First-principles data

1. hübnerite (MnWO4), geometry optimized at the r²SCAN+U level: G₀W₀@r2SCAN+U computed energy band gap 3.42 eV
2. rock salt ScN (space group Fm-3m, no. 225): r2SCANh computed energy band gap 0.91 eV [lab value: band gap = 0.9 eV]
3. orthorhombic LaGaO3: r2SCAN computed energy band gap 4.32 eV [lab value: band gap = 4.4 eV]
4. K3Nb2AsSe11 (space group Cc, no. 9): r2SCAN+D4 computed energy band gap 1.46 eV
5. Cs2AgF4 (space group Cmce), on the r2SCAN structure: HSE06 computed energy band gap 2.42 eV [lab value: Cs2AgF4 (phase not stated): optical gap = 2.2 eV (charge-transfer absorption, optical absorption)]
6. hexagonal InGaO3 (space group P63/mmc): r2SCAN computed energy band gap 2.21 eV [lab value: InGaO3 (β-Ga2O3 type, C2/m): band gap = 3.3 eV (approximate)]
7. Mn2ZnAs2 (space group P-3m1, no. 164), r2SCAN-optimized structure: r2SCAN0 computed energy band gap 1.91 eV
8. cubic spinel CdIn2O4, r2SCAN-optimized structure: LC-ωPBE computed energy band gap 7.82 eV
9. beryl (Be3Al2Si6O18): HSEsol computed energy band gap 7.27 eV [lab value: band gap = 8.9 eV (single crystal, 300 K, estimate from VUV reflection and luminescence excitation spectra)]
10. rock salt BaS: BLYP computed energy band gap 2.37 eV [lab value: band gap = 3.88 eV]
11. MnSO4 (space group Cmcm, no. 63): revPBE+D3 (remark: D3 may have made this false) computed energy band gap 2.54 eV
12. Ba2GdInTe5 (space group Cmc2_1, no. 36): rVV10 computed energy band gap 0.52 eV